[HSE06+D3] AgNCO [P2₁/m, No. 11], (001) plane strained biaxially by +2% (remark: without LO-TO splitting): ω_max(Γ) = 2297 cm⁻¹ [experimental value: unstrained AgNCO (P21/m): highest zone-centre phonon = 2152 cm⁻¹ (powder, FT-IR absorption)]
[HSE03] W3Al5 [Pmmm]: electronic DOS in a window of about ±0.2 eV centered on the Fermi energy = 0.432 states/eV per atom
[PBEsol+SOC] Cr2PtAu5 [I4/mmm]: magnetic moment per atom = 1.09 Bohr magnetons per atom
[DFT (r2SCAN)] CsLiHfF₆ [P312, No. 149]: harmonic average of the effective mass of holes over crystal directions = 2.364 m_0
[MS-PBEl] Au₃Ag [Cmmm, No. 65]: electronic DOS in a window of about ±0.4 eV centered on the Fermi energy = 0.298 states/eV per atom
[DFT (r2SCAN)] Rb₂PdS₂ [Immm, No. 71]: d_max from S to its first coordination shell = 2.390 angstrom
[PET-MAD-S 1.6 (machine-learned potential)] ordered Ge₀.₂Si₀.₈C [P3m1, No. 156]: Voigt–Reuss–Hill shear modulus = 170.4 GPa, Young's modulus (Voigt–Reuss–Hill average) = 399.4 GPa, elastic constant C11 = 456.7 GPa, elastic constant C12 = 101.8 GPa, elastic constant C13 = 51.16 GPa, elastic constant C33 = 504.6 GPa
[DFT (r2SCAN)] Rb₆OTe₂ [P3̄m1, No. 164]: electron effective mass = 0.31 m_0
[PET-MAD-S 1.6+D3(BJ) (machine-learned potential)] elemental sulfur [C222₁, No. 20]: mean atomic volume = 24.7 A^3/atom [experimental value: S (Fddd): volume = 25.32 Å³/atom (diffraction)]
[r2SCAN+SOC] gallium monophosphide [Pa3̄, No. 205]: computed Eg (direct) = 0.520 eV [experimental value: GaP (sphalerite, F-43m): smallest direct gap = 2.9 eV]
[PET-OMat-S (machine-learned potential)] ordered MgS₀.₂₅Se₀.₇₅ [Pm3̄m, No. 221], under uniaxial strain of -0.5% in the [001] direction: E(ε) − E(0) = 0.160 meV/atom, uniaxial stress (tension positive) = -0.521 GPa
[DFT (r2SCAN)] Ga₂AlBSb₄ [P3m1, No. 156], (0001) plane strained biaxially by +2% (remark: without LO-TO splitting): ω_max(Γ) = 520 cm⁻¹
[hybrid DFT (HSE06)] ScPtPdIn [Imm2, No. 44]: mean atomic volume = 17.5 A^3/atom
[DFT (r2SCAN)] Sc₂RuFe [P4/mmm, No. 123]: electronic DOS in a window of about ±0.2 eV centered on the Fermi energy = 0.694 states/eV per atom, spin polarisation near the Fermi level = -58.94 %, highest spin moment of any atom = 2.658 μB
[hybrid DFT (HSE06)] AlGa3O4F4 [P-6m2]: computed band gap = 4.69 eV
[DFT (r2SCAN)] AlLaPtAu [R3m, No. 160]: basal-plane resistivity scaling figure of merit (ρ0λ) = 10.82 10⁻¹⁶ Ω m², product of resistivity and electron mean free path along the c direction = 22.09 10⁻¹⁶ Ω m²
[DFT (r2SCAN)] Na₂HgSnCl₆ [R3, No. 146]: computed Eg (direct) = 2.280 eV
[DFT-PBEsol] CsKBrI [R3m, No. 160], under uniaxial strain of +2% in the [0001] direction: computed band gap = 3.76 eV
[LDA (VWN)] Zr₂Ti₂GeSi [P4mm, No. 99], (001)-plane biaxial strain: +2%, cell clamped out of plane: electronic DOS in a window of about ±0.2 eV centered on the Fermi energy = 0.928 states/eV per atom
[DFT-PBEsol] MgLuScIn [F-43m], on the lattice of MgLaScIn: room-temperature resistivity = 30.8 μΩ·cm
[DFT (r2SCAN)] Cu2ZnSnSe4 [I-42m], +2% biaxial strain in the (110) plane, other dimensions held: wavenumber of the lowest-lying optical phonon at the Brillouin zone centre (negative if imaginary) = 62.16 cm⁻¹
[PET-OMat-S (machine-learned potential)] Sr4SbAs [P4/mmm]: wavenumber of the lowest-lying optical phonon at the Brillouin zone centre (negative if imaginary) = 53.02 cm⁻¹
[DFT (r2SCAN)] Ca₂Pt₃Cu [R3̄m, No. 166]: mean atomic volume = 18.0 A^3/atom
[WC] MoRu4Co [R3], +1.6% biaxial strain in the (0001) plane: electronic DOS in a window of about ±0.2 eV centered on the Fermi energy = 1.197 states/eV per atom
[AM05] Y4NbV3Si4 [I-42m] (remark: doubtful: it includes the strain energy of another functional's geometry): ΔEf = -0.61 eV/atom
[DFT-PBEsol] YAgNiGe₂ [I4̄m2, No. 119]: bulk modulus B0 = 115 GPa
[hybrid DFT (HSE06)] K₃OI [Pm3̄m, No. 221]: mean atomic volume = 30.2 A^3/atom [experimental value: volume = 29.49 Å³/atom (diffraction)]
[PET-OMAD-S (machine-learned potential)] BaPbSSe [R3m]: bulk modulus B0 = 45 GPa
[DFT-PBEsol] La₄Ru₄Si₃Ge [I4mm, No. 107]: bulk modulus B0 = 79 GPa
[MACE-MPA-0 (machine-learned potential)] LuScTe [P4/nmm, No. 129]: bulk modulus B0 = 76 GPa
[DFT (r2SCAN)] Li₂CdGeS₂Se₂ [C2, No. 5]: average Cd-site bond length (4 nearest neighbors) = 2.619 angstrom
[DFT (LDA)] Ba₂ScTiO₆ [Fm3̄m, No. 225]: mean atomic volume = 13.1 A^3/atom